DFT (r2SCAN) predicts that BiSnTe (space group P-3m1) has a volume per atom of 32.9 Å³ per atom.
DFT (r2SCAN) gives CoTaO4 (space group P-421m) a volume per atom of 10.2 Å³ per atom.
DFT (r2SCAN) gives Li2Ba4SrGa2P4H2S2 (space group P21/c) a volume per atom of 24.3 Å³ per atom.
hybrid DFT (HSE06) gives pyrochlore Pb2Ta2O7 a volume per atom of 14.0 Å³ per atom.
HSE06+D3 predicts that chalcopyrite ZnSnAs2 (space group I-42d) has a volume per atom of 24.4 Å³ per atom. In experiments on it, the volume is 25.04 Å³/atom (diffraction).
DFT (r2SCAN) predicts that Co3AlO6 (space group R3) has a volume per atom of 8.8 Å³ per atom.
DFT (r2SCAN) predicts that Ba2InUS6 (space group P21/c) has a volume per atom of 26.5 Å³ per atom.
DFT (r2SCAN) gives CrB4 (space group Immm) a volume per atom of 7.4 Å³ per atom. In experiments on it, the volume is 7.48 Å³/atom (293 K, diffraction).
DFT (r2SCAN) predicts that Ti2Ge (space group I4/mmm) has a volume per atom of 16.3 Å³ per atom.
DFT (PBEsol) predicts that BaZn(BO3)F (space group P-6) has a volume per atom of 13.4 Å³ per atom. In the lab, it shows a volume of 13.59 Å³/atom (diffraction).
DFT (r2SCAN) predicts that SrGa2P2 (space group R-3m) has a volume per atom of 22.4 Å³ per atom.
vdW-DF-cx gives MgAs2Te2Se2 (space group R-3m) a volume per atom of 24.7 Å³ per atom.
r2SCAN+rVV10 predicts that NaN5 (space group C2/c) has a volume per atom of 14.7 Å³ per atom.
r2SCANh gives LiBa2Bi (space group Fm-3m) a volume per atom of 39.3 Å³ per atom.
DFT (r2SCAN) predicts that Sc6Ti2N7 (space group Fm-3m) has a volume per atom of 11.6 Å³ per atom.
r2SCAN+rVV10 predicts that TlIn4S5Br (space group Pmn21) has a volume per atom of 24.4 Å³ per atom.
DFT (r2SCAN) gives LiYF4 (space group I41/a) a volume per atom of 11.9 Å³ per atom. Experiment gives it a volume of 11.93 Å³/atom (diffraction).
r2SCAN+U gives NiTe2O5 (space group Pnma) a volume per atom of 14.4 Å³ per atom. As measured, it has a volume of 14.20 Å³/atom (diffraction).
hybrid DFT (HSE06) predicts that ilmenite KSbO3 has a volume per atom of 15.4 Å³ per atom. Experimentally, KSbO3 (R-3) has a volume of 15.11 Å³/atom (diffraction).
r2SCAN+D4 predicts that NbSi2P4 (space group R3m) has a volume per atom of 19.3 Å³ per atom.
DFT (PBEsol) predicts that MgCu4As2 (space group P42/mnm) has a volume per atom of 14.6 Å³ per atom.
DFT (r2SCAN) gives Ca2NiCuH6 (space group Fm-3m) a volume per atom of 8.9 Å³ per atom.
vdW-DF3-opt2 predicts that Ag4Bi3 (space group Immm) has a volume per atom of 23.0 Å³ per atom.
r2SCAN0 gives HoGeF7 (space group P21/c) a volume per atom of 12.6 Å³ per atom.
DFT (r2SCAN) gives CsRb8AuO (space group Cmcm) a volume per atom of 69.5 Å³ per atom.
r2SCAN+rVV10 predicts that ScOBr (space group Pnma) has a volume per atom of 21.4 Å³ per atom. As measured, ScOBr (Pmmn) has a volume of 20.36 Å³/atom (293 K, diffraction).
DFT (r2SCAN) gives Ca2MgZn4ON4 (space group P21/m) a volume per atom of 11.9 Å³ per atom.
DFT (r2SCAN) predicts that PbSn2O6 (space group P21/c) has a volume per atom of 12.5 Å³ per atom.
DFT (r2SCAN) gives KAuS (space group Cmcm) a volume per atom of 27.6 Å³ per atom. When it is measured, the volume is 26.89 Å³/atom (diffraction).
optB86b-vdW gives Y2GeTe7 (space group Cmmm) a volume per atom of 29.5 Å³ per atom.
DFT (r2SCAN) predicts that Zr3Mo2Ge3 (space group P63/mcm) has a volume per atom of 17.7 Å³ per atom.
DFT (r2SCAN) gives Nb5As4 (space group I4/m) a volume per atom of 18.9 Å³ per atom.